{"compound": "Si6O11Cl2", "space_group": "Fmm2", "method": "PBE", "volume [Å³ per atom]": 19.3}
{"compound": "Cs2Hg3Sn2", "space_group": "#215", "method": "r²SCAN", "volume [Å³ per atom]": 42.2}
{"compound": "NaBeSiF7", "space_group": "#146", "method": "r²SCAN", "volume [Å³ per atom]": 19.5}
{"compound": "Ta7GeTe2", "space_group": "#51", "method": "PBE", "volume [Å³ per atom]": 20.6}
{"compound": "titanium disilicide", "space_group": "#62", "lab value": "TiSi2 (Fddd): volume = 14.14 Å³/atom (diffraction)", "method": "PBE", "volume [Å³ per atom]": 14.6}
{"compound": "Be2AlSbO6", "space_group": "#5", "method": "r²SCAN", "volume [Å³ per atom]": 9.1}
{"compound": "ZrRuTe", "space_group": "#216", "method": "PBE", "volume [Å³ per atom]": 21.0}
{"compound": "Na4CrSeBr3", "space_group": "#129", "method": "r²SCAN", "volume [Å³ per atom]": 24.4}
{"compound": "KNpO3", "space_group": "#221", "method": "PBE", "volume [Å³ per atom]": 15.9}
{"compound": "Gd5Mn2O12", "space_group": "#12", "method": "PBE", "volume [Å³ per atom]": 13.3}
{"compound": "W2HI2Br3", "space_group": "C2/m", "method": "r2SCAN+U+rVV10", "volume [Å³ per atom]": 31.2}
{"compound": "Fe2SbSe4Br", "space_group": "#87", "method": "r2SCAN+rVV10", "volume [Å³ per atom]": 25.2}